In the lab, CsN3 (I4/mcm) shows a highest zone-centre phonon of 2022 cm⁻¹ (azide antisymmetric stretch (nu3), infrared active). According to r2SCAN+D3(BJ)-ATM, tetragonal cesium azide (remark: without LO-TO splitting) has an ω_max(Γ) of 2091 cm^-1.

According to r2SCAN-L, trigonal Mg3SSe2 in P3m1 has an average volume per atom of 24.7 A^3/atom.

At the PET-OMAD-S+D3(BJ) (machine-learned potential) level, KNa2SbSeS3 in Cm shows a heat of formation of -0.90 eV per atom.

According to DFT (r2SCAN), tetragonal RbCu4S3 in P4/mmm (remark: doubtful) has an e-ph resistivity at 300 K (I ∥ ab) of 60.22 μΩ-cm, a phonon-limited electrical resistivity ρc at 300 K of 505.2 μΩ-cm, an EPC constant λ of 0.289 and an electronic mean free path ℓ at 300 K of 3.613 nm.

According to DFT (r2SCAN), monoclinic Cs3KAu2P2 in Pm (on the lattice of Cs3KAg2P2) has a calculated direct band gap of 1.014 eV.

At the vdW-DF level, Ir5Ni in P4/mmm (+2% biaxial strain in the (110) plane, other dimensions held) shows a calculated electronic band gap of 0.00 eV.

According to DFT (r2SCAN), AlCu in P6/mmm (+1.2% uniaxial strain along [1-100]) (remark: doubtful: the k-mesh, or the interpolation on it, may be too coarse) has a cell length c of 4.136 Å.

Measurements on Bi2Se2Te (R-3m) find a volume of 29.43 Å³/atom (diffraction). At the rVV10 level, skippenite (Bi2Se2Te) in R-3m shows an average volume per atom of 31.9 A^3/atom.

At the r2SCAN0 level, monoclinic Hf2ZrS6 in Cm (+2% uniaxial strain along [100], other dimensions held) shows a calculated direct band gap of 2.861 eV, a strain energy per atom of 3.836 meV atom⁻¹ and a σ_uniaxial (tensile > 0) of 2.675 GPa.

At the DFT-PBEsol level, orthorhombic ordered W0.5Mo0.5O2 in Cmmm shows a B0 of 299 GPa.

At the HISS+SOC level, ZnPd2Cu in Fm-3m shows a calculated electronic band gap of 0.00 eV.

According to DFT (r2SCAN), tetragonal MoRh2Cu in I4/mmm has a ΘD (elastic) of 430.6 K.